At the r2SCAN+U+rVV10 level, trigonal Co<sub>4</sub>Mn<sub>9</sub>O<sub>26</sub> (space group No. 158) shows a density of 4.55 g/cm³ and an energy above competing phases of 126 meV/atom.
At the r2SCANh level, B-vanadium pentoxide shows an energy of formation of -2.4 eV per atom. Measurements on V2O5 (Pmmn) find a formation enthalpy of -1551 kJ/mol (powder, 298 K, standard enthalpy quoted from the CRC Handbook).
According to r²SCAN, a (11-21)-oriented surface of hexagonal CoRuAs (space group No. 189) (remark: on the RuAs side of (11−21), O next to Co, H to Ru) has a barrier to splitting gaseous H2O in r2SCAN of 0.01 eV, a barrier to splitting adsorbed H2O in r2SCAN of 0.50 eV, a transition-state energy for splitting H2O in r2SCAN of 0.01 eV and an energy of H2O's fragments side by side in r2SCAN of -0.55 eV.
At the r²SCAN level, a (001)-oriented surface of tetragonal IrZn<sub>2</sub> (space group No. 139) shows a work function of 3.7 eV.
According to r2SCAN+rVV10, cubic Cs<sub>3</sub>BiSe<sub>3</sub> (space group No. 198) has a density of 4.79 g/cm³, an energy above competing phases of -57 meV/atom and a cohesive energy of 3.01 eV/atom.
According to r²SCAN, rhombohedral Ni<sub>4</sub>Mn<sub>3</sub>ScTi<sub>8</sub>O<sub>24</sub> (space group No. 146) has a density of 4.83 g/cm³, an energy above competing phases of 26 meV/atom, a cohesive energy of 6.18 eV/atom and a states at Fermi level of 0.28 per eV per atom.
According to HSE06+D3, triclinic W<sub>7</sub>Se<sub>2</sub>S<sub>28</sub> (space group No. 1) has an energy of formation of -0.5 eV per atom.
According to RPBE, the (112) surface of Ni4Pt7 (space group P-1) has an adsorption energy of O by RPBE of 0.87 eV, an adsorption energy of OH by RPBE of 0.48 eV and an adsorption energy of O less that of OH by RPBE of 0.39 eV.
According to r2SCAN+rVV10, Mg2SnTe3 (space group P63/mmc) has a shear modulus of 25 GPa and a Young's modulus of 64 GPa.
According to r²SCAN, zinc-blende CdSe (space group F-43m) has a net moment of 0.0 μB per atom.
At the r²SCAN level, orthorhombic Li<sub>2</sub>Pd<sub>2</sub>Be (space group No. 71) shows a density of 5.50 g/cm³, an energy above competing phases of 82 meV/atom, a cohesive energy of 3.40 eV/atom and a states at Fermi level of 0.18 per eV per atom.
At the HSE level, CuAl5O8 (space group F-43m) shows a theoretical band gap of 2.7 eV.
According to r²SCAN, triclinic sodium niobate (space group No. 2) has a mean surface energy of the equilibrium shape of 0.45 J/m², a share of the equilibrium shape on its main form of face of 44 %, a flatness of the equilibrium shape of 1.61, an elongation of the equilibrium shape of 1.36, a sphericity of the equilibrium shape of 0.81 and a formation energy of a 5 nm particle of -2.626 eV per atom.
At the r²SCAN level, hexagonal Zn<sub>2</sub>Hf<sub>5</sub>N<sub>4</sub> (space group No. 194) shows an energy of formation of -1.4 eV per atom.
At the HSE level, monoclinic MgZnGaS<sub>3</sub>Cl (space group No. 13) shows a theoretical band gap of 3.9 eV.
According to r²SCAN, triclinic LaY(BO<sub>3</sub>)<sub>2</sub> (space group No. 1) has a theoretical band gap of 5.3 eV.